87R-SiC, +0.75% uniaxial deformation along [1-100]; DFT-HSE06; calculated band gap: 2.84 eV; vs experiment: unstrained SiC (4H polytype, P63mc): band gap 3.26 eV
MoO2 (space group Pa-3); r2SCAN+SOC; calculated band gap: 0.00 eV
Al8Ru2Ni3Rh3 (space group P4/mmm), (001) in-plane biaxial strain of +0.5%; DFT-HSE06; calculated band gap: 0.00 eV
InPd4 (space group Imma); PBEsol+SOC; calculated band gap: 0.00 eV